DFT results

According to r2SCAN+rVV10 shifted to the HSE06 gap, TlUH2F8 (P-1) has an onset of direct absorption at 1 per μm of 5.94 eV, a theoretical onset above band gap of 1.67 eV, an onset of direct absorption at 10 per μm of 7.63 eV, a direct absorption at 589 nm of 0.00 per μm and an efficiency of an ideal solar cell 0.5 μm thick by direct absorption of 0.0 %. According to r²SCAN, BaMg2Ga3 (Cmcm, no. 63) has a width of hyperbolic range of 0.00 eV and a mean interband ε2 from 800 to 2500 nm of 31. According to r2SCAN+U+rVV10, C8H18Cl3FeN2O6 (C2, no. 5) has a net moment of 0.1 μB per atom. At the r²SCAN level, Rh2PdIn4 (I4/mmm, no. 139) shows an electrons per atom (filled shells, In 5p) of 2.0 and a band centre from the Fermi level (filled shells, In 5p) of -3.86 eV. At the r2SCAN+rVV10 level, Na2Al2Se3S (C2, no. 5) shows an electron mass (normal to the ab plane) of 0.25 m_e, an electron mass (along b) of 0.26 m_e and an electron mass (along a) of 0.27 m_e. At the r²SCAN level, Ti2TaFe3 (P4/mmm, no. 123) shows a wavelength (dip in reflectance) of 440 nm and a reflectance (dip in reflectance) of 53 %. According to r²SCAN, ScPt2In7 (I4/mmm, no. 139) has a plasma frequency of 5.58 eV, a rms Fermi velocity of 8.38 ×10⁵ m/s, a resistivity times mean free path of 13.7 ×10⁻¹⁶ Ω m², a lowest plasma frequency of 4.51 eV, a highest plasma frequency of 6.05 eV and a resistivity times mean free path along best axis of 11.6 ×10⁻¹⁶ Ω m². According to r²SCAN, Fe3AuO (Cmcm, no. 63) has a net moment of 1.9 μB per atom. According to r2SCAN+rVV10, C7H13IO5 (C2) has an energy above hull of 222 meV/atom, a cohesive energy of 4.29 eV/atom, a density of 2.06 g/cm³ and a formation energy with spin-orbit coupling of -0.439 eV/atom. According to r²SCAN, Mg3Si6P8 (P4332, no. 212) has a mean Bader basin volume (Mg) of 7.0 Å³, a mean Bader basin volume (Si) of 11.1 Å³ and a mean Bader basin volume (P) of 34.0 Å³. According to r²SCAN, Y2Cu2GeSi (P-6m2) has a permittivity at 633 nm (ε1) of -7.6 and a permittivity at 633 nm (ε2) of 15. At the r2SCAN+rVV10 shifted to the HSE06 gap level, C2H6ClN5 (P212121, no. 19) shows an onset of direct absorption at 1 per μm of 5.14 eV, a theoretical onset above band gap of 0.09 eV, an onset of direct absorption at 10 per μm of 5.16 eV, a direct absorption at 589 nm of 0.00 per μm and an efficiency of an ideal solar cell 0.5 μm thick by direct absorption of 0.0 %. At the r²SCAN level, Sr3Ge2 (P4/mbm) shows a theoretical band gap of 0.0 eV. According to r2SCAN+U+rVV10, Cu(NO3)2·6H2O (P-1, no. 2) has a volume of 8 Å³ per atom. Measurements on Cu(NO3)2·6H2O (P-1) find a volume of 8.55 Å³/atom (93 K, diffraction). According to r²SCAN, MgNiIn4 (I4/mcm, no. 140) has a shear modulus of 24.4 GPa, a Young's modulus of 64.8 GPa, a Poisson ratio of 0.33, a density of 7.08 g/cm³, a hydrostatic bulk modulus of 62.9 GPa and a universal anisotropy index of 0.07. According to r²SCAN, Zr2Zn (I4/mmm) (remark: metallic, and in good metals electrons carry most of the heat) has an electronic thermal conductivity by Wiedemann Franz at 300 K of 14 W/(m K), a bulk over shear modulus of 2.34, a longitudinal sound speed of 4.92 km/s, a transverse sound speed of 2.57 km/s, a mean sound speed of 2.87 km/s, a Debye temperature of 313 K and a minimum lattice thermal conductivity of 0.75 W/(m K).